Task: estimate the MACE-MPA-0 (machine-learned potential) result for Al3Cu2 (No. 166).
Answer: ΔEf -0.09 eV atom⁻¹

Task: estimate the PET-OMat-S (machine-learned potential) result for a neutral Ge vacancy in Zr2V2GeSi (P4mm) (24-atom cell, from the pure elements).
Answer: defect formation energy 3.90 eV

Task: estimate the r²SCAN result for a (110) slab of Heusler SnTiRu2 (8.8 Å thin film).
Answer: electron work function 4.32 eV

Task: estimate the r²SCAN result for a (001) slab of rocksalt NaBr (No. 225) (5.9 Å thin film).
Answer: electron affinity χ 1.61 eV
Measurements on NaBr (Fm-3m) find an electron affinity of 0.4 eV (experimental parameter quoted from the review by Poole et al.).